Simulation summary

According to PBE, a Fe-for-Co substitution in CoNiF4 (cobalt nickel fluoride) (Cmmm) (1 in 4) has a length of lattice vector a of 6.676 Å, a cell parameter along the b axis of 6.710 Å, a unit-cell edge length c of 3.158 Å, an average of the 6 shortest interatomic distances from the doping site of 2.043 Å and a lattice volume change on a per-atom basis of 0.610 %.
At the PBEsol level, Se substituting for Sb (site 1 of 6) in InGaSb2 (C2) (5.56% Se) shows a length of lattice vector a of 14.08 Å, a cell parameter along the b axis of 6.318 Å, a unit-cell edge length c of 8.930 Å, an average of the 4 shortest interatomic distances from the doping site of 2.696 Å and a lattice volume change on a per-atom basis of -0.069 %.
At the PBE level, K3GaP2 (potassium gallium phosphide) (C2/c) shows a length of lattice vector a of 13.69 Å, a cell parameter along the b axis of 8.739 Å, a unit-cell edge length c of 7.877 Å, a mass density of 1.824 g/cm³, an avg. NN distance rNN of 2.745 Å and a β (conventional cell) of 105.8 °.
When YN (Fm-3m) is measured, a = 4.894 Å (powder). At the PBE level, rock-salt YN (Fm-3m) shows a length of lattice vector a of 4.904 Å.
At the PBE+D3(BJ) level, a P-for-Se substitution (site 2 of 3) in WMoSSe3 (Pmn21) (8.33% P) shows a length of lattice vector a of 3.249 Å, a cell parameter along the b axis of 12.39 Å, a unit-cell edge length c of 5.626 Å, an average of the 3 shortest interatomic distances from the doping site of 2.419 Å and a lattice volume change on a per-atom basis of -1.739 %.
According to PBEsol, a Cd-for-Al substitution (next to 10 Al and 2 Ni) in nickel trialuminide (Cmmm) (1 in 24) has a length of lattice vector a of 5.218 Å, a cell parameter along the b axis of 7.540 Å, a unit-cell edge length c of 2.861 Å, an average of the 12 shortest interatomic distances from the doping site of 2.768 Å and a lattice volume change on a per-atom basis of 1.325 %.
At the rVV10 level, MoSTe (P3m1) shows a length of lattice vector a of 3.401 Å and a unit-cell edge length c of 26.64 Å.
Measurements on unstrained TaSiAs (P4/nmm) find a = 3.499, c = 7.857 Å (diffraction). At the PBEsol level, TaSiAs (P4/nmm) (under +1% of biaxial strain in the (001) plane) shows a length of lattice vector a of 3.516 Å and a unit-cell edge length c of 7.804 Å.
Measurements on HfC (face-centred cubic, Fm-3m) find a density of 12.7 g/cm³ (theoretical density). According to PBEsol, HfC (P63mc) has a length of lattice vector a of 3.780 Å, a unit-cell edge length c of 9.238 Å, a mass density of 11.07 g/cm³, an avg. NN distance rNN of 2.182 Å and a shortest interatomic distance d_min of 2.179 Å.
As measured, CoF2 (P42/mnm) has a = 4.7, c = 3.18 Å (rutile) and a density of 4.46 g/cm³ (tetragonal). At the PBEsol level, rutile-type cobalt fluoride shows a length of lattice vector a of 4.606 Å, a unit-cell edge length c of 3.181 Å, a mass density of 4.769 g/cm³, an avg. NN distance rNN of 1.974 Å and a shortest interatomic distance d_min of 1.974 Å.
According to r2SCAN, Zr2TiN3 (zirconium titanium nitride) (P2/m) has a length of lattice vector a of 5.502 Å, a cell parameter along the b axis of 3.172 Å and a unit-cell edge length c of 7.779 Å.
At the PBEsol level, a Sn-for-Al substitution in fluorite-type platinum dialuminide (Fm-3m) (1 in 16) shows a length of lattice vector a of 5.931 Å, an average of the 4 shortest interatomic distances from the doping site of 2.633 Å and a lattice volume change on a per-atom basis of 1.773 %.
According to r2SCAN, a Sb-for-Sn substitution in ordered Sn0.25Si0.75 (P3m1) (1 in 9) has a length of lattice vector a of 4.033 Å, a unit-cell edge length c of 6.649 Å, an average of the 4 shortest interatomic distances from the doping site of 2.577 Å and a lattice volume change on a per-atom basis of -0.193 %.
At the PBEsol level, a Zr-for-Y substitution (next to 1 Co) in intermetallic Y2CoAgBi2 (R3m) (1 in 8) shows a length of lattice vector a of 4.633 Å, a unit-cell edge length c of 22.63 Å, an average distance from the dopant site to its nearest neighbor of 2.332 Å and a lattice volume change on a per-atom basis of -0.691 %.
When LuNi2B2C (I4/mmm) is measured, a = 3.462 Å (298 K). According to PBE, lutetium nickel borocarbide (I4/mmm) has a length of lattice vector a of 3.471 Å and a unit-cell edge length c of 10.55 Å.
According to PBE, Hf6ZrN7 (hafnium zirconium nitride) (C2/m) has a length of lattice vector a of 10.15 Å, a cell parameter along the b axis of 4.545 Å, a unit-cell edge length c of 7.188 Å and a β (conventional cell) of 98.16 °.